First-principles data

[EAM (force field)] α-Zr (P63/mmc), at 1.5 GPa: V/N = 23.1 Å3/atom; vs measured: Zr (P63/mmc) at ambient pressure: volume = 23.28 Å³/atom (diffraction)
[PBE] Cu3Au-type HfRh3: density of states within about 0.2 eV of the Fermi energy = 0.853 states/eV per atom, average electron speed at the Fermi level = 4.414 10⁵ m/s
[SevenNet-l3i5 (machine-learned potential)] Hf2ZrTaN4 (I-4m2, tetragonal) (remark: without LO-TO splitting): highest phonon wavenumber at q = 0 (without LO–TO splitting) = 514 cm⁻¹
[LDA] SrRh2P2 (I4/mmm, tetragonal): formation energy per atom = -0.99 eV atom⁻¹
[PET-OMAD-S (machine-learned potential)] defect chalcopyrite HgAl2Te4: compression modulus = 29 GPa
[PET-OMat-S (machine-learned potential)] ScAuAl (P6_3mc, hexagonal): compression modulus = 92 GPa
[PBEsol] Ta3HfC4 (I4/mmm), on the lattice of Ta3NbC4: density of states within about 0.2 eV of the Fermi energy = 0.278 states/eV per atom
[PBEsol] InAl2N3 (P3m1, trigonal), +3% biaxial strain in the (0001) plane: out-of-plane strain ε_⊥ for the (0001) orientation = -1.375 %